First-principles data

According to PBEsol, ordered Mg0.5Cd0.5S0.5Se0.5 (R3m, rhombohedral) has a cell volume per atom of 26 A^3/atom.
At the PET-OMat-S (machine-learned potential) level, InAl5N6 (C2/m) shows a cell volume per atom of 9 A^3/atom.
According to PET-MAD-S 1.6 (machine-learned potential), WO3 (Pm-3m, cubic) has a cell volume per atom of 14 A^3/atom. In the lab, WO3 (P21/c) shows a volume of 13.22 Å³/atom (diffraction).
At the r2SCAN+D3(BJ) level, TaWS4 (Pm) shows a cell volume per atom of 19 A^3/atom.